Calculated properties

intermetallic Mn2Co3Al in Cmmm, no. 65 was studied in r2SCAN meta-GGA, where its V/N equals 11 Å³/atom.

Within r2SCAN meta-GGA, intermetallic LiScAuAl in F-43m, no. 216 is found to have a V/N of 16 Å³/atom.

intermetallic Nb2MoAl12 in Cm, no. 8 was studied in SevenNet-l3i5 (machine-learned potential), where its V/N equals 17 Å³/atom.

Within MS-B86bl, intermetallic HfZrIr2W2 in Imm2, no. 44 is found to have a V/N of 17 Å³/atom.

Measurements on Ta (P-421m) find a volume of 18.41 Å³/atom (diffraction). tantalum in Pm-3n, no. 223 was studied in r2SCAN meta-GGA, where its V/N equals 19 Å³/atom.

Within r2SCAN meta-GGA, intermetallic Ga2Al in P4/mmm, no. 123 is found to have a V/N of 18 Å³/atom.

Cd3PbS4 in Pm-3m was studied in rev-vdW-DF2, where its V/N equals 22 Å³/atom.

Within r2SCAN meta-GGA, intermetallic V2MoCr in P4/mmm, no. 123 is found to have a V/N of 13 Å³/atom.

In experiments on TbAl2Si2 (P-3m1), the volume is 20.00 Å³/atom (diffraction). Within SevenNet-l3i5 (machine-learned potential), TbAl2Si2 in P-3m1 is found to have a V/N of 20 Å³/atom.

the indium niobium vanadium oxide In2NbVO8 in Amm2, no. 38 was studied in DFT (PBEsol), where its V/N equals 14 Å³/atom.

intermetallic Sr3Pd7Al2 in R-3m, no. 166 was studied in DFT (PBEsol), where its V/N equals 19 Å³/atom.

Within HSE06 hybrid DFT, Pt4Ag2Se5S in Cm, no. 8 is found to have a V/N of 21 Å³/atom.

intermetallic WRh3Al2 in P4/mmm, no. 123 was studied in r2SCAN+SOC, where its V/N equals 14 Å³/atom.

the lanthanum cobalt germanide La3Co2Ge4 in C2/m, no. 12 was studied in DFT (PBEsol), where its V/N equals 20 Å³/atom.

intermetallic YbPdPb in P-62m, no. 189 was studied in r2SCAN meta-GGA, where its V/N equals 23 Å³/atom.

Experimentally, VRu (Pm-3m) has a volume of 13.50 Å³/atom (diffraction). Within DFT (PBEsol), CsCl-type VRu is found to have a V/N of 13 Å³/atom.

Within DFT (PBEsol), the manganese cobalt bismuth sulfide MnCo2Bi3S6 in C2/m, no. 12 is found to have a V/N of 20 Å³/atom.

Within DFT (PBEsol), TiNbAl3Pt3 in Pmm2 is found to have a V/N of 15 Å³/atom.

Within DFT (PBEsol), the scandium indium gallium nitride Sc2In3GaN6 in C2/m, no. 12 is found to have a V/N of 12 Å³/atom.

iron(III) selenide in R-3c, no. 167 was studied in DFT (PBEsol), where its V/N equals 16 Å³/atom.

Pb8SeSTe6 in P-1, no. 2 was studied in DFT (PBEsol), where its V/N equals 32 Å³/atom.

Within r2SCAN+D3(BJ)-ATM, the lithium iridium oxide Li4IrO4 in I4/m, no. 87 (remark: not the ground state) is found to have a V/N of 10 Å³/atom.

TiV6Mo5 in Cmmm was studied in r2SCAN+SOC, where its V/N equals 14 Å³/atom.

Within SevenNet-0 (machine-learned potential), LaSbP2 in Cm is found to have a V/N of 25 Å³/atom.